When Sc2Os2O7 in Fd-3m is calculated with r2SCAN meta-GGA, the cell volume per atom is 11.1 Å^3/atom. When hexagonal ZrWS4 in P-6m2 is calculated with PET-OMAD-S (machine-learned potential) (remark: doubtful: it includes the strain energy of another functional's geometry), the E_f is -1.09 eV per atom. We ran HSE06@PBE on SrPbZr2O6 in Pmm2 and found that its computed bandgap is 4.76 eV. When orthorhombic CoIr3 in Pmmm is calculated with DFT (PBE), the average DOS within approximately ±0.2 eV of the Fermi level is 1.064 states/eV per atom, the spin polarization near E_F is -4.11 % and the maximum spin magnetic moment on a single atom is 1.184 Bohr magnetons. When cubic TiSiO4 in F-43m is calculated with rSCAN, the electron effective mass is 3.97 m0. We ran DFT (PBEsol) on Ca2ZrSnO6 in P4/mmm (remark: doubtful) and found that its directionally averaged hole effective mass (harmonic mean) is 1.154 m0. When monoclinic MgCd2Zn3O6 in Cm is calculated with DFT-LDA, the directionally averaged hole effective mass (harmonic mean) is 0.298 m0. We ran HSE06@PBE on trigonal ordered GaTe0.25Se0.75 in P3m1 and found that its computed bandgap is 1.09 eV. When cubic CsGeCl3 in Pm-3m is calculated with r2SCAN meta-GGA, the crystal density is 3.546 g/cm3, the average nearest-neighbor distance ⟨d_NN⟩ is 2.851 angstrom, the a-axis lattice constant is 5.266 angstrom and the average distance from the Cl site to its 2 nearest neighbors is 2.633 angstrom. In experiments on it, a = 5.475 Å (cubic, 448 K). In experiments on CsGeCl3 (hexagonal), the density is 3.15 g/cm³ (298 K). When rhombohedral ordered ZnGa1.5Al0.5O4 in R-3m is calculated with MACE-MPA-0 (machine-learned potential) (remark: without LO-TO splitting), the top zone-centre optical mode is 662 cm-1. When stannite Cu2ZnGeSe4 in I-42m is calculated with DFT (PBEsol), the c44 is 40.29 GPa, the Voigt-Reuss-Hill Poisson ratio ν_VRH is 0.320, the longitudinal sound velocity v_l (polycrystalline) is 4.375 km s⁻¹, the isotropic aggregate V_S is 2.252 km s⁻¹ and the θ_D from elastic constants is 270.4 K. As measured, it has a Debye temperature of 260 K (polycrystal, from elastic constants, from ultrasonic pulse-echo speeds of sound). We ran DFT (PBEsol) on rhombohedral ordered MnSe0.5Te0.5 in R-3m and found that its cell volume per atom is 20.4 Å^3/atom. When SrCo2ZrO6 in P4/mmm is calculated with DFT (PBEsol), the cell volume per atom is 10.0 Å^3/atom. We ran DFT (PBEsol) on orthorhombic Ga2AlN3 in Imm2 (uniaxial strain ε = +2% along [010]) and found that its electron effective mass is 0.21 m0. We ran r2SCAN meta-GGA on orthorhombic tridymite (SiO2) in C2221 and found that its cell volume per atom is 14.9 Å^3/atom. Experimentally, SiO2 (C2221) has a volume of 15.08 Å³/atom (diffraction). We ran MACE-MPA-0 (machine-learned potential) on rhombohedral Na3CuI4 in R-3m (at a pressure of 2 GPa) and found that its cell volume per atom is 29.0 Å^3/atom.